Computed values

We ran DFT (r2SCAN) on a neutral Ni vacancy in InLa₂Ni₂ in No. 127 (30-atom cell) and found that its density of states within about 0.4 eV of the Fermi level is 0.726 states/eV per atom.
When the (11-20) surface of gamma-MoC in P-6m2 (4.3 Å film) is calculated with DFT (PBE), the density of states within about 0.2 eV of the Fermi level is 0.696 states/eV per atom.
We ran DFT (LDA) on a (0001)-oriented ordered Sn₀.₅Ge₀.₅ surface in No. 187 (14.1 Å film, hydrogen-capped) and found that its distance between the film's outermost nuclei other than H is 11.16 Å and its shortest distance between two atoms other than H is 2.451 Å.
When a neutral N vacancy (site 4 of 8) in ordered Ge₁.₅Si₁.₅N₄ in No. 6 (28-atom cell) is calculated with DFT (LDA), the calculated widest gap near the Fermi level is 1.610 eV and the calculated gap between filled and empty levels is 0.000 eV.
We ran DFT (PBEsol) on B substituting for C in CoCO3 in R-3c (25% B) (remark: not the ground state) and found that its net spin moment of the cell is 13 μB and its largest spin moment on one atom is 2.645 μB.
When a (0 1 0)-oriented ordered Ga₀.₈Al₀.₂As surface in No. 8 (8.0 Å film) is calculated with HSE06@PBE, the calculated smallest direct gap is 1.930 eV. Experiment gives Ga0.8Al0.2As (alloy, F-43m) a band gap of 1.76 eV (film, low temperature, -400 mV bias, photocurrent onset).
We ran DFT (PBEsol) on rock-salt lithium bromide in No. 225 and found that its calculated smallest direct gap is 4.962 eV. Experimentally, it has a band gap of 7.6 eV.
When Mo-site Sb in MoNbS₄ in No. 187 (1 in 4) is calculated with MACE-MPA-0 (machine-learned potential) (remark: doubtful: it includes the strain energy of another functional's geometry), the substitution energy is 4.51 eV.
We ran B3LYP on silicon-I and found that its calculated band gap is 1.88 eV. Experiment gives Si (Fd-3m) a band gap of 1.17 eV (diamond cubic, 0 K, literature experimental gap versus temperature).
We ran r2SCAN+rVV10 on HfS₂Se₂Sn in No. 10 (remark: doubtful: it includes the strain energy of another functional's geometry) and found that its energy of formation is -1.04 eV per atom.
When a (1 0 0)-oriented Cu2Sb-type manganese aluminum germanide surface in No. 129 (3.8 Å film) is calculated with DFT (r2SCAN) (remark: doubtful), the work function is 4.37 eV.
When ordered Si₀.₅Ge₀.₅ in No. 186 is calculated with DFT (r2SCAN), the volume is 21.3 Å³ per atom.
We ran DFT (LDA) on Se-site Cl (site 2 of 3) in ordered WS₀.₅Se₁.₅ in No. 12 (16.7% Cl) (remark: doubtful) and found that its net spin moment of the cell is 0.000 μB and its largest spin moment on one atom is 0.000 μB.
We ran DFT (PBE) on the (10-10) surface of wurtzite ZnS in P63mc (6.7 Å film) and found that its surface energy is 0.36 J/m².
When a (0 1 0)-oriented ordered Ge₀.₇₅Si₀.₂₅ surface in No. 44 (13.1 Å film, hydrogen-capped) is calculated with r2SCAN+D3(BJ), the calculated smallest direct gap is 0.738 eV.
When Ge₂Pt₃Zn₃ in No. 6 is calculated with DFT (r2SCAN), the density of states within about 0.4 eV of the Fermi level is 0.310 states/eV per atom.
We ran SevenNet-l3i5 (machine-learned potential) on a neutral N vacancy (site 5 of 6) in ordered In₀.₅Ga₀.₅N in No. 156 (36-atom cell, from the pure elements) and found that its defect formation energy is 1.82 eV.
When a (101̄0)-oriented CInZr₂ MAX phase surface (5.8 Å film) is calculated with DFT (r2SCAN) (remark: doubtful: it includes the strain energy of another functional's geometry), the surface energy is 2.13 J/m².
We ran DFT (LDA) on hexagonal lithium peroxide and found that its calculated widest gap near the Fermi level is 1.855 eV and its calculated gap between filled and empty levels is 1.855 eV. Experimentally, it has an optical gap of 3.0 eV (powder, 295 K, UV/Vis diffuse reflectance).
We ran DFT (r2SCAN) on Ta-site W in C₂HfTa in No. 166 (25% W) and found that its density of states within about 0.4 eV of the Fermi level is 0.273 states/eV per atom.
When Al₃Si in No. 194 is calculated with DFT (PBE), the density of states within about 0.4 eV of the Fermi level is 0.443 states/eV per atom and the highest zone-centre vibration of the computed cell is 333.4 cm⁻¹.
We ran SCAN on neutral Cu at an interstitial site in B₂Te₅ in No. 87 (28-atom cell) and found that its calculated widest gap near the Fermi level is 0.424 eV and its calculated gap between filled and empty levels is 0.000 eV.
We ran PET-MAD-S 1.6 (machine-learned potential) on NNbPTa in No. 1 and found that its volume is 13.5 Å³ per atom.
We ran vdW-DF2 on Sc-site Mn (site 1 of 2) in O₆PbSc₂Sn in No. 146 (1 in 6) and found that its calculated widest gap near the Fermi level is 0.919 eV and its calculated gap between filled and empty levels is 0.000 eV.
We ran MACE-MPA-0+D3(BJ) (machine-learned potential) on a two-dimensional structure of Hf₃SSe₇Ti in No. 8 (2 layers) and found that its cleavage energy is 0.51 J/m².
We ran DFT (r2SCAN) on a neutral In vacancy (site 3 of 4) in AlAs₂GaIn₂P₂ in No. 1 (32-atom cell) and found that its calculated widest gap near the Fermi level is 0.729 eV and its calculated gap between filled and empty levels is 0.000 eV.
When a neutral H vacancy (site 2 of 2) in CsGa₄H₄Sr in No. 10 (40-atom cell) is calculated with DFT (PBEsol), the mean outward shift of the defect site's first shell of neighbours is 0.096 Å and the largest shift of a host atom is 0.389 Å.
We ran DFT (PBEsol) on a (0 0 1)-oriented B₄Fe₂Mo surface in No. 71 (6.2 Å film) and found that its work function is 4.66 eV.
We ran DFT (PBEsol) on a (1 1 0)-oriented Pb₄Se₅Sn surface in No. 139 (6.1 Å film) and found that its calculated smallest direct gap is 0.872 eV.
When Ag₄AlGa₃O₈ in No. 166 is calculated with SevenNet-l3i5 (machine-learned potential), the elastic constant C44 is 16.11 GPa, the highest zone-centre vibration of the computed cell is 636.4 cm⁻¹, the energy of mixing from AgGaO2 and AgAlO2 in the R-3m structure is 3.264 meV/atom and the Poisson's ratio (Hill average) is 0.354.
When α-Ti in P63/mmc is calculated with DFT (PBEsol), the density of states within about 0.2 eV of the Fermi level is 1.066 states/eV per atom and the mean Fermi velocity is 2.748 10⁵ m/s.
When C₄Hf₂TiW in No. 12 is calculated with DFT (PBE), the energy of formation is -0.73 eV per atom.